Computed values

PdAu intermetallic (R-3m, #166), neutral Va_Pd, 32 atoms/cell | PBEsol (remark: doubtful) | density of states within about 0.4 eV of the Fermi level 0.673 states/eV per atom
Cu2GaAlO4 (copper gallium aluminum oxide) (P-3m1, #164), neutral Cu_Ga, 32-atom supercell at -1.2% (0001) epitaxial strain | PBEsol | mean outward shift of the defect site's first shell of neighbours 0.027 Å | largest shift of a host atom 0.034 Å
ordered In0.4Al0.6As (Imm2, #44) | PBEsol | longitudinal speed of sound in a polycrystal 4.907 km/s | transverse speed of sound in a polycrystal 2.720 km/s | elastic Debye temperature 309.0 K
Li2Ga2AlGe (lithium gallium aluminum germanide) (P1, #1) | SCAN | density of states within about 0.4 eV of the Fermi level 0.246 states/eV per atom
ordered CdS0.2Se0.8 (Imm2, #44), neutral Va_Cd (next to 4 Se), vs. pure elements, 30 atoms/cell | PBE | defect formation energy 3.4 eV
CsCl-type FeAl, (110) surface plane, 8.1 Å slab | PBE | work function 4.6 eV
Hf2ZrC3 (hafnium zirconium carbide) (P-3m1, #164), (10-10) surface plane, 8.5 Å slab | r2SCAN+SOC (remark: doubtful: it includes the strain energy of another functional's geometry) | surface energy 4.2 J/m²
MoSiC2 (P63mc, #186), (11-20) surface plane, 6.2 Å slab | optB88-vdW | work function 5.0 eV
magnesium cadmium zinc oxide Mg2CdZn3O6 (P3m1), substitutional B impurity at the Zn site (site 1 of 3), 1 of 9 replaced | PBEsol | lattice constant a 3.306 Å | lattice constant c 15.31 Å | mean distance from the doped site to its 4 nearest neighbours 1.511 Å | change in volume per atom -3.677 %
ordered Si0.5Ge0.5 (Pmma, #51) | HSE06@PBE | calculated smallest direct gap 1.136 eV
2H-TaS2 (P63/mmc), sheet, 2 layers | LDA | work function 6.2 eV [measured: TaS2 (P63/mmc): work function = 5.6 eV]
TaMo intermetallic (Cmmm, #65), (010) surface plane, 14.0 Å slab | PBE | calculated band gap 0.0 eV